We ran GGA-PBEsol on Al2 Br1 P1 (Pmn2_1) and found that its reciprocal of the direction-averaged inverse hole effective mass is 1.279 m0.

We ran EAM (force field) on Cu1 Fe2 Ni1 Pt4 (P4/mmm) (1/1 superlattice) (remark: not the ground state) and found that its C44 is 85.88 GPa, its ν (Hill average) is 0.378, its isotropic aggregate VP is 4.128 km s⁻¹, its transverse sound velocity vt of the polycrystalline aggregate is 1.827 km s⁻¹ and its Debye characteristic temperature from elastic data is 262.6 K.

When a two-dimensional crystal of zirconium disulphide (bilayer, 180° twist, S on top of Zr) is calculated with HSE, the computed smallest valence-to-conduction band gap at the same k-point is 2.532 eV.

When O6 Pb2 Ru1 Zr1 (R3m) is calculated with GGA-PBE (remark: doubtful), the electron spin polarization in an energy window around EF is -67.30 %.

When B2 Fe1 Mn1 (Pmn2_1) is calculated with PET-OMat-S (machine-learned potential), the heat of formation is -0.45 eV atom⁻¹.

When ordered CoCuAl0.5In0.5 (P3m1) (2/2 superlattice) is calculated with SevenNet-0 (machine-learned potential), the heat of formation is 0.15 eV atom⁻¹.

When Ge1 Ni1 Pd1 Si1 (Pm) (1/1 superlattice) is calculated with GGA-PBE, the average bond length from Pd to its 6 closest atoms is 2.546 Å and the average bond length from Ni to its 6 closest atoms is 2.426 Å.

When In1 S2 Ta1 (P-6m2) is calculated with GGA-PBEsol, the cell length a is 3.277 Å, the c lattice constant is 8.724 Å, the theoretical density is 7.367 g cm⁻³, the average distance from each atom to its closest neighbor is 2.539 Å and the average bond length from S to its 3 closest atoms is 2.451 Å.

We ran r²SCAN+D3(BJ)-ATM on KLiTaNbO6 (R3) (2 + 2 superlattice) and found that its computed bandgap energy is 3.32 eV.

When HfTiBC (Pmc21) (1 + 1 superlattice) is calculated with PET-MAD-S 1.6 (machine-learned potential), the heat of formation is -0.72 eV atom⁻¹.

When In3AsSb2 (P3m1) is calculated with PET-OMAD-S (machine-learned potential), the volume per atom is 32.4 Å3/atom.

We ran GGA-PBEsol on anatase titanium(IV) oxide and found that its volume per atom is 11.3 Å3/atom. Experiment gives it a volume of 11.17 Å³/atom (diffraction).

When ordered Mg0.5Zn0.5S0.5Se0.5 (Pm) (1/1 superlattice) is calculated with HSE06@PBE, the computed bandgap energy is 2.85 eV.

We ran HSE06@PBE on a two-dimensional crystal of indium(II) sulfide (bilayer, one layer rotated by 180°, S at the hollow site) and found that its computed bandgap energy is 2.05 eV.

When SnGeTe2 (Cm) is calculated with GGA-PBE, the heat of formation is -0.18 eV atom⁻¹.

When Ag1 Au1 Cu1 In1 (P4/mmm) (1/1 superlattice) is calculated with PBE+D4, the volume per atom is 16.7 Å3/atom.